| compound | space group | case | method | remark | calculated minimum vertical band gap [eV] | observed |
|---|---|---|---|---|---|---|
| SnGeS₂Se₂ | C2/m, No. 12 | 2D sheet, 1L | HSE06@PBE | - | 1.059 | - |
| (0001)-oriented corundum-type indium oxide surface | R-3c, No. 167 | 4.8-Å-thick slab | PBEsol | - | 1.210 | bulk In2O3 (cubic, Ia-3): band gap 2.8 eV (direct) |
| (100)-oriented Ge₂Si surface | C2/m, No. 12 | 11.9 Å film with H-terminated surfaces | HSE06@PBE | - | 1.554 | - |
| In₄Se₃S | C2/m, No. 12 | - | HSE06@PBE | - | 1.178 | - |
| (110)-oriented rock-salt yttrium nitride surface | - | 8.6-Å-thick slab | r²SCAN | - | 0.299 | bulk YN (Fm-3m): smallest direct gap 1.45 eV (powder, optical absorption edge) |
| (11-20)-oriented HgSnCO surface | R3m, No. 160 | 7.2-Å-thick slab | r²SCANh | - | 1.425 | - |
| tetragonal SrTiO3 | I4/mcm | - | LDA | - | 2.046 | band gap 3.26 eV (perovskite, single crystal, 3 K, optical absorption) |
| B1 lead sulfide | - | - | PBE | - | 0.348 | smallest direct gap 0.41 eV (rocksalt, 300 K) |
| PtPdSe₄ | P2₁/c, No. 14 | - | PBE | doubtful: the gap is so narrow that the bands may be crossed or inverted | 0.509 | - |
| WSTe | R3m | sheet, 2 layers | LDA | doubtful: the gap is so narrow that the bands may be crossed or inverted | 0.442 | - |
| (11-20)-oriented yttrium orthoaluminate surface | R-3c, No. 167 | 10.5-Å-thick slab | HSE06@PBE | - | 5.795 | - |
| LaB6 | Pm-3m | (111) surface, 4.8 Å film | PBEsol | - | 0.302 | - |